rhombohedral PdSnTe2 (R-3m) was studied in PET-OMAD-S (machine-learned potential), where its frequency of the lowest Γ-point optical mode (negative values denote imaginary frequencies) equals 87.23 1/cm.
antiperovskite Co3InN was studied in PET-OMat-S (machine-learned potential), where its formation energy per atom equals -0.07 eV per atom.
Within HISS, monoclinic Si6GeCSn4 (C2) ((001) plane strained biaxially by +1.2%) (remark: doubtful) is found to have a calculated bandgap of 0.40 eV.
cubic Sr2VWO6 (Fm-3m) was studied in HISS (remark: not the ground state; doubtful: the cell isn't fully relaxed), where its calculated bandgap equals 0.78 eV.
Within r2SCAN, chalcopyrite MgSiN2 (I-42d) (uniaxially strained by +1.5% along [110]) is found to have a mean strain normal to the load axis of -0.556 %.
Within BEEF-vdW, orthorhombic RuAu3 (Cmmm) (keeping the RuRh3 lattice) is found to have a calculated bandgap of 0.00 eV.
Within r2SCAN, tetragonal Ni5Li (P4/mmm) is found to have a near-Fermi-level density of states (DOS, window half-width ≈ 0.2 eV) of 0.978 states/eV per atom, a spin polarisation in the vicinity of the Fermi level of -72.25 % and a largest atomic spin magnetic moment of 0.788 Bohr magnetons.
trigonal TiVBr6 (P-31m) was studied in PET-OMat-S+D3(BJ) (machine-learned potential), where its bulk elastic modulus equals 15 GPa.
Within PBEsol, Pt5Au (P4/mmm) (+1.2% biaxial strain in the (001) plane) is found to have an atomic volume of 15.4 Å³ per atom.
CsBi2F7 (Cmmm) was studied in r2SCAN+D3(BJ)-ATM (remark: without LO-TO splitting), where its maximum zone-center phonon frequency (no LO-TO splitting) equals 455 1/cm.
half-Heusler LuNiBi was studied in rSCAN, where its atomic volume equals 21.3 Å³ per atom.
tetragonal Sr2NbO4 (I4/mmm) (at 20 GPa) was studied in r2SCAN (remark: without LO-TO splitting), where its maximum zone-center phonon frequency (no LO-TO splitting) equals 792 1/cm.
Within PBEsol, Li2SiS3 (Cmc21) (at 2 GPa) (remark: without LO-TO splitting) is found to have a maximum zone-center phonon frequency (no LO-TO splitting) of 596 1/cm.
tetragonal Li7O2Cl3 (I4/mmm) (at 6 GPa) was studied in DD-RSH-CAM, where its calculated minimum direct energy gap equals 9.042 eV.
Within PBEsol, monoclinic MgAs2 (P21/m) is found to have a formation energy per atom of -0.18 eV per atom.
K2NiF4-type Ca2SiO4 was studied in rMS-RPBEl, where its atomic volume equals 11.0 Å³ per atom. Experimentally, Ca2SiO4 (P21/c) has a volume of 12.32 Å³/atom (diffraction).
Within HSE06, orthorhombic In2Al2As3Sb (Amm2) (remark: doubtful: it includes the strain energy of another functional's geometry) is found to have a formation energy per atom of -0.40 eV per atom.
ScGaO3 (R32) was studied in LDA, where its calculated bandgap equals 3.95 eV.
Within PBEsol, rhombohedral AgInSe2 (R-3m) (+1.5% biaxial strain in (11-20), no Poisson relaxation) (remark: without LO-TO splitting) is found to have a maximum zone-center phonon frequency (no LO-TO splitting) of 158 1/cm. In the lab, unstrained AgInSe2 (I-42d) shows a highest zone-centre phonon of 219 cm⁻¹ (single crystal, polarised far-infrared reflectivity at room temperature).
Within DD-r2SCANH, rhombohedral ordered In0.25Al0.75N (R3m) ((0001) plane strained biaxially by +1.2%) is found to have a calculated bandgap of 3.06 eV.
triclinic Sn3GeRuP4 (P1) was studied in PBEsol (remark: doubtful), where its mean high-frequency relative permittivity equals 20.67 and its zero-frequency electronic refractive index (directional average) equals 4.546.
Within r2SCAN, rhombohedral Pb3Ge2S2Se3 (R3m) is found to have an average electron effective mass of 0.22 m_e.
trigonal ordered Al0.5Ga0.5N (P3m1) (superlattice period 1 + 1) was studied in r2SCAN, where its atomic volume equals 10.9 Å³ per atom.
tetragonal Co3TlAl2 (P4/mmm) was studied in LDA, where its bulk elastic modulus equals 183 GPa.